Computed values

trigonal HfMoO4(TeO3) (space group #143) by r2SCAN+D4 → min ω_opt(Γ) -19 cm^-1, frequency of the highest optical mode at the Γ point (LO–TO splitting included) 993 cm^-1
monoclinic NbTeSCl2 (space group #8) by r2SCAN+rVV10 → density ρ 4.41 g cm⁻³, E_compound − E_competing phases 86 meV/atom, cohesion energy 4.09 eV atom⁻¹
tetragonal PdPtZn2Sb2 (space group #115) by r2SCAN meta-GGA → density ρ 9.83 g cm⁻³, E_compound − E_competing phases 173 meV/atom, cohesion energy 3.29 eV atom⁻¹, density of states at the Fermi energy 0.36 per eV per atom
CeRh2B2 (space group Fddd) by r2SCAN meta-GGA → density ρ 8.24 g cm⁻³, E_compound − E_competing phases 21 meV/atom, cohesion energy 6.18 eV atom⁻¹, density of states at the Fermi energy 0.46 per eV per atom
LaP3O9 (space group C2221) by r2SCAN0 → average volume per atom 13.9 Å³ per atom [measured: volume = 13.90 Å³/atom (diffraction)]
orthorhombic Cs2HgSe2 (space group #55) by r2SCAN+rVV10 → net spin moment 0.00 μB per atom
rhombohedral BiInO3 (space group #148) by r2SCAN+rVV10 → average volume per atom 15.6 Å³ per atom [measured: BiInO3 (Pna21): volume = 13.99 Å³/atom (diffraction)]
rhombohedral Rb2Ni2(SeO3)3 (space group #160) by r2SCAN+U → average volume per atom 14.9 Å³ per atom